DFT results

- ordered Zr₀.₂₅Ti₀.₇₅O₂ (P-4m2), -3.6% biaxial (110) strain at constant perpendicular cell length: DFT-PBE strain energy 40.92 meV per atom, average in-plane stress (tensile positive) -15.23 GPa
- hexagonal HgO: PBE+D3(BJ) mean atomic volume 16.8 Å3/atom; vs experimental value: HgO (Imm2): volume = 16.13 Å³/atom (diffraction)
- La2RuTiO6 (Fm-3m): PBE0 computed direct gap E_g,dir 2.827 eV
- TlSbGe2N4 (I-4): MACE-MPA-0 (machine-learned potential) E_form 0.34 eV atom⁻¹
- W₂MoO₉ (Cmmm), uniaxial ε_[010] = +1.5%, ε_⊥ = 0: DFT-PBE (remark: doubtful: the gap is so narrow that the bands may be inverted) hole eff. mass (directional harmonic avg.) 1.918 mₑ
- Fe₈Co₅Ni₃ (P2/m): DFT-PBE mean atomic volume 11.5 Å3/atom
- Al₃As₂Sb (Cm): DFT (LDA) (remark: doubtful: it includes the strain energy of another functional's geometry) E_form -0.34 eV atom⁻¹
- Mg₂ZnO₃ (P-3m1), uniaxial ε_[0001] = +2%, ε_⊥ = 0: PET-OMAD-S (machine-learned potential) lowest ω_opt(Γ) (< 0 if imaginary) 134.4 cm-1
- Hg2ClI (I4mm), +1% uniaxial strain along [110]: HSE06@PBE computed direct gap E_g,dir 3.356 eV
- γ-Ni₂SiO₄: DFT-PBEsol mean atomic volume 9.2 Å3/atom; vs experimental value: volume = 9.30 Å³/atom (293 K, diffraction)
- Sb₂SeTe₂, two-dimensional (2D) nanosheet, +2.25% in-plane biaxial strain: DFT (LDA) electron effective mass m* 0.10 mₑ
- ordered Ba₀.₅Sr₀.₅TiO₃ (Fm-3m), (111) plane strained biaxially by +0.75%: MACE-MPA-0 (machine-learned potential) mean atomic volume 12.8 Å3/atom
- InTe (C2/m), under 1.5 GPa pressure: PBE+D3(BJ) a-axis lattice constant 12.74 Å, b 4.372 Å, lattice constant c 4.372 Å, mass density 7.041 g/cm^3, average nearest-neighbour interatomic distance 2.891 Å, average nearest-neighbor distance at the 3-coordinate Te site 3.032 Å; vs experimental value: InTe (tetragonal, I4/mcm) at ambient pressure: density = 6.29 g/cm³
- TiWO₅ (Pmc2₁): DFT-PBEsol (remark: doubtful) electron effective mass m* 1.43 mₑ
- rock salt BaS (Fm-3m): DFT-PBE Voigt–Reuss–Hill shear modulus 24.44 GPa, E_Hill 61.38 GPa, c11 90.32 GPa, c12 17.73 GPa, c44 18.66 GPa
- Ir₃Ag₂Cu (P3m1): DFT (r2SCAN) (remark: doubtful: it includes the strain energy of another functional's geometry) E_form 0.22 eV atom⁻¹